Calculated properties

dimanganese phosphide (#140) by optB86b-vdW => atomic volume 10.7 Å3/atom [lab value: Mn2P (P-62m): volume = 12.26 Å³/atom (diffraction)]
Ti3TaNb4Si4 (#12) by r2SCAN meta-GGA => atomic volume 16.0 Å3/atom
Au4Ti (#87), (110) plane strained biaxially by +1.6% by r2SCAN+D3(BJ)-ATM => atomic volume 17.0 Å3/atom
Zn2Mg2TeS3 (#8) by r2SCAN meta-GGA => atomic volume 23.3 Å3/atom